First-principles data

1. YCuSi3 [P2/m]: GGA-PBEsol V/N 16.6 Å3/atom
2. ZnBa2CuO4 [P4/mmm]: r²SCAN V/N 17.5 Å3/atom
3. NiCu6 [C2/m]: GGA-PBEsol V/N 11.2 Å3/atom
4. ordered In0.5Al1.5NP [P3m1]: GGA-PBEsol V/N 16.0 Å3/atom
5. ZrCl2I2 [C2/c]: PET-OMat-S+D3(BJ) (machine-learned potential) V/N 34.1 Å3/atom
6. Hf6TiMnPd4 [I4mm]: r²SCAN (remark: not the ground state; doubtful) V/N 18.4 Å3/atom
7. ScMnSi [P4/nmm]: SevenNet-l3i5 (machine-learned potential) V/N 16.3 Å3/atom
8. Fe3Pt5Co2 [P2/m]: MACE-MPA-0 (machine-learned potential) V/N 13.9 Å3/atom
9. CsMgAgS2 [Cmme]: MACE-MPA-0+D3(BJ) (machine-learned potential) V/N 27.0 Å3/atom
10. Zr2WSi2 [P4/mbm]: GGA-PBEsol V/N 16.7 Å3/atom
11. Sr2Cu2ZnO2Se2 [I4/mmm]: r²SCAN V/N 16.8 Å3/atom
12. TiTaSn [I4/mmm]: r²SCAN V/N 19.5 Å3/atom
13. BaPd2AsSb [Fmmm]: GGA-PBEsol (remark: doubtful: it relaxed to a cell whose proportions differ from the given one's by over 8%) V/N 22.2 Å3/atom
14. ordered WAl0.5Ga0.5Se4 [Cm]: SG4 V/N 20.7 Å3/atom
15. Zr2S3Se [C2/m]: HSE06+D3 V/N 24.6 Å3/atom
16. Cr2Ta2C3 [C2/m]: PET-OMat-S (machine-learned potential) V/N 11.0 Å3/atom
17. ZrRu2Si2 [I4/mmm]: MACE-MPA-0 (machine-learned potential) V/N 15.8 Å3/atom
18. Bi4Sb2SeTe8 [Cm]: r2SCAN+D3(BJ) V/N 33.8 Å3/atom
19. TiCoNi4Al4 [Cm]: SevenNet-l3i5 (machine-learned potential) V/N 12.2 Å3/atom
20. SrHg2In2 [I4/mmm]: PET-OMat-S (machine-learned potential) V/N 28.6 Å3/atom
21. ordered Ag2CdSn0.5Ge0.5S4 [Pm]: HSE V/N 24.0 Å3/atom
22. CrB-type NbB: r2SCAN+D3(BJ)-ATM V/N 11.3 Å3/atom; vs experimental value: volume 11.39 Å³/atom (diffraction)
23. Hf2Zr4PtAu3Ni2Al6 [Cm]: r2SCAN+rVV10 V/N 17.3 Å3/atom
24. HfCo2BGe [I4mm]: HISS V/N 11.8 Å3/atom
25. BaAu2SnSe2S2 [C2]: PET-OMat-S (machine-learned potential) V/N 29.3 Å3/atom
26. MoVPt2Se8 [P2]: rVV10 V/N 22.0 Å3/atom
27. ordered CuMg0.5Zn0.5P2O7 [C2]: GGA-PBEsol V/N 10.8 Å3/atom
28. Bi4Se3O4 [Amm2]: r²SCAN V/N 19.9 Å3/atom
29. Pt2Ag7 [P-62m]: PET-OMAD-S (machine-learned potential) V/N 16.4 Å3/atom
30. Y5PdCu4 [P4/mmm]: GGA-PBEsol V/N 20.2 Å3/atom
31. VMnRuCo [F-43m]: PET-OMat-S (machine-learned potential) V/N 12.7 Å3/atom
32. Fe8Co4SiGe3 [P-43m]: GGA-PBEsol V/N 11.0 Å3/atom